Calculated properties

orthorhombic Sc₆Ru₅Ag (space group Immm) by r2SCAN -> magnetization M 0.00 μB per atom
cubic MgSc₂O₄ (space group Fd3̄m) by HSE06 -> V/N 11.9 Å3/atom
trigonal BaCa₂MgSi₂O₈ (space group P3̄) by HSE06 -> V/N 12.4 Å3/atom [experimental value: volume = 12.38 Å³/atom (diffraction)]
tetragonal ScNi₄P₃ (space group P4/mmm) by r2SCAN -> magnetization M 0.00 μB per atom
rhombohedral Fe₇Co (space group R3̄m) by r2SCAN -> maximum on-site magnetic moment 2.89 Bohr magnetons, μ0M 2.56 T, Fermi-level spin polarization magnitude 61 %, energy change from FM to the most stable non-FM ordering 149 meV per magnetic atom
tetragonal Y₂O₂Se (space group I4/mmm) by r2SCAN -> r2SCAN electronic dielectric constant 5.53
tetragonal Er₂Ti₂O₅S₂ (space group I4/mmm) by HSE06 (remark: 4f levels left out) -> computed lowest direct bandgap 1.82 eV [experimental value: band gap = 1.94 eV]
α-CsSb (space group P212121) by r²SCAN with independent particles and HSE06's gap, where absorption reaches 1 per μm -> photon energy at α = 1 × 10⁴ cm⁻¹ 1.15 eV
orthorhombic ScHfSi₂ (space group Amm2) by r2SCAN -> product of bulk resistivity and electron mean free path 19.2 10⁻¹⁶ Ω m², resistivity–mean free path product along the most favorable axis 11.3 10⁻¹⁶ Ω m², resistivity–mean free path product along the least favorable axis 30.5 10⁻¹⁶ Ω m², net transport spin polarization along the majority-spin direction 0.00 %
monoclinic AlICl₂ (space group C2/m) by HSE06 -> computed lowest direct bandgap 4.98 eV
orthorhombic Cd₂ZnSe₂S (space group Imm2) by HSE06 -> computed lowest direct bandgap 1.79 eV
monoclinic Ba₆PtAg (space group C2), (101) slab by r2SCAN -> E_surf 0.38 J/m^2